Calculated properties

At the r2SCAN level, wurtzite BAs (P63mc) (-0.5% biaxial strain in the (10-10) plane) shows a calculated band-gap energy of 1.24 eV. In the lab, unstrained BAs (cubic (zinc blende), F-43m) shows a band gap of 1.82 eV (single crystal, 300 K, UV-visible absorption).

At the HSE06 level, Cd2Mg3S2Te3 (R3m) (+2% biaxial strain in the (0001) plane) shows a calculated band-gap energy of 1.56 eV.

According to HSE06, CsTl2TaO4 (Cm) has a calculated band-gap energy of 4.24 eV.

At the HSE06 level, Mg3ZnO4 (P-6m2) (-0.75% biaxial strain in the (0001) plane) shows a calculated band-gap energy of 4.09 eV.

At the r2SCAN level, CuAl3P2Se2 (#115) (+2% (001) biaxial strain) shows a calculated band-gap energy of 1.14 eV.

According to HSE06, ZnS (P3m1) has a calculated band-gap energy of 3.42 eV. In the lab, ZnS (phase not stated) shows a band gap of 3.54 eV (300 K, direct).

At the revM06 level, BaPbHgO2Br2 (#8) shows a calculated band-gap energy of 5.53 eV.

According to HSE06, Ag3CuAu2Sn2 (#38) has a calculated band-gap energy of 0.00 eV.

At the HSE06 level, HgBe3S3Te (#160) shows a calculated band-gap energy of 0.00 eV.

According to r2SCAN, SrPdTe (F-43m) (on the lattice of CaPdTe) has a calculated band-gap energy of 0.97 eV.

According to PBEsol, NbTaMo4 (#156) has a calculated band-gap energy of 0.00 eV.

At the evGW0@r2SCAN level, SnGeSTe (#160) (+0.8% (0001) biaxial strain) (remark: doubtful: the gap is so narrow that the bands may be crossed or inverted) shows a calculated band-gap energy of 0.08 eV.